Computed values

| formula | symmetry | case | lab value | functional | remark | result |
|---|---|---|---|---|---|---|
| FeCo4ZnGa2 | P4/mmm | - | - | DFT-LDA | - | volume per atom 10.8 Å3/atom |
| Fe$_4$Ti$_2$SiGe | P4/nmm | 2 + 2 superlattice | - | SCAN+rVV10 | - | harmonic average of the effective mass of holes over crystal directions 0.453 m_e |
| MgAlGaSe$_4$ | P222 | 3 + 3 superlattice | - | DFT (PBEsol) | doubtful | harmonic average of the effective mass of holes over crystal directions 1.224 m_e |
| Zr$_2$CuRh | Cmmm | 1 + 1 superlattice | - | BEEF-vdW | - | calculated E$_g$ 0.00 eV |
| InAg$_3$Sb | Pmmn | - | - | PET-OMAD-S (machine-learned potential) | - | bulk elastic modulus 77 GPa |
| Mn$_2$Ir$_5$Rh$_5$ | Pmma | 2 + 2 superlattice | - | MACE-MPA-0 (machine-learned potential) | - | bulk elastic modulus 279 GPa |
| TaNbCSe$_2$ | - | two-dimensional crystal | - | r2SCAN+rVV10 | - | calculated E$_g$ 0.00 eV |
| Sc2SeSF2 | P21/m | 4 + 4 superlattice | - | DFT (r2SCAN) | - | electron effective mass m* 0.52 m_e |
| Lu2SbBi | R-3m | - | - | DFT (r2SCAN) | - | D(E) averaged from about 0.4 eV below to about 0.4 eV above E$_F$ 0.127 states/eV per atom |
| Co$_2$AgAl | P4/mmm | - | - | DFT (r2SCAN) | doubtful: it relaxed to a cell whose proportions differ from the given one's by over 8% | total magnetic moment per atom 0.81 μB/atom |
| CsKNb$_2$N$_4$ | F-43m | - | - | DFT (r2SCAN) | - | volume per atom 21.8 Å3/atom |
| Ge4SSe3 | Pm | - | GeS0.25Se0.75 (alloy, Pnma): band gap 1.27 eV (nanostructure, diffuse reflectance) | r2SCAN+rVV10 | - | calculated E$_g$ 1.11 eV |